r2SCAN predicts that Na2Ti2As2O (I4/mmm) has a density ρ of 4.06 g/cc, a formation energy ΔEcp relative to the most competing phases of -39 meV/atom and an atomization energy per atom of 4.31 eV per atom.
r2SCAN gives CaMg2Al2 (I4/mmm) a cell volume per atom of 24 Å3/atom.
r2SCAN gives RbBF4 (rubidium tetrafluoroborate) (I41/amd, No. 141) a density ρ of 3.22 g/cc and an atomization energy per atom of 4.99 eV per atom.
r2SCAN+U gives Li3FePdO5 (P21/m, No. 11) a density ρ of 4.76 g/cc and a formation energy ΔEcp relative to the most competing phases of 52 meV/atom.
HSE06 predicts that beta-barium hexafluorozirconate has a cell volume per atom of 15 Å3/atom. Measurements on BaZrF6 (Cmme) find a volume of 15.02 Å³/atom (293 K, diffraction).
DD-RSH-CAM predicts that NO2 (nitrogen dioxide) (R3m, No. 160) has a theoretical bandgap of 4.5 eV.
r2SCAN gives K2MnIrO6 (Fm-3m) a cell volume per atom of 11 Å3/atom.
r2SCAN+U gives ScCr2F7 (C2/m, No. 12) an E_form of -3.3 eV per atom.
r2SCAN+rVV10 predicts that spinel cadmium indate has a modulus of rigidity of 46 GPa and a Young's modulus of 126 GPa.
r2SCAN+rVV10 predicts that RbP2N3S (Pma2, No. 28) has an E_form of -0.6 eV per atom.
r2SCAN predicts that NiBe4B (R3m, No. 160) has a theoretical bandgap of 0.0 eV.
r2SCAN+D4 gives C3O3N3Cl3 (Cmcm) a lattice energy (E_latt) of 100.8 kJ/mol and an E_latt (no dispersion correction) of 57.7 kJ/mol.
PBE gives MgPt2Cu (P4/mmm, No. 123) a net magnetic moment μ of 0.0 μB per atom.
PBE0 predicts that Ba2CoO4 (P21/c, No. 14) has an E_form of -2.1 eV per atom.
r2SCAN gives Li3Ru2ZnP3 (P4/nmm, No. 129) (nonmagnetic calculation) an E_form of -0.7 eV per atom.
r2SCAN+U predicts that Cr2OF3 (C2/c, No. 15) has a net magnetic moment μ of 0.5 μB per atom.
r2SCAN gives Ce2Ni12P7 (P-6, No. 174) a cell volume per atom of 12 Å3/atom.
HSEsol gives CsCl-type RuSi (Pm-3m) a theoretical bandgap of 0.0 eV. In experiments on RuSi (P213), the band gap is 0.31 eV (activated resistivity).
PBEsol predicts that GdLuO3 (R3c) (remark: without LO-TO splitting) has a maximum zone-center phonon frequency (no LO-TO splitting) of 599 cm⁻¹.
r2SCAN gives Ba3SiO5 (tribarium silicate) (I4/mcm, No. 140) an optical dielectric constant calculated with r2SCAN of 3.56.
HSE06+D3 predicts that Ti2Zn (R-3m, No. 166) (nonmagnetic calculation) has a cell volume per atom of 16 Å3/atom.
r2SCAN+U gives MgMn2O4 (magnesium manganite) (Pm, No. 6) a density ρ of 4.45 g/cc and a density of states at the Fermi level of 0.173 per eV per atom.
HSE06 gives CsMnCrSe2 (Cccm, No. 66) an electronic band gap at the HSE06 level of 1.93 eV.
r2SCAN+U gives CaNi2Cl6 (Fddd, No. 70) a net magnetic moment μ of 0.4 μB per atom.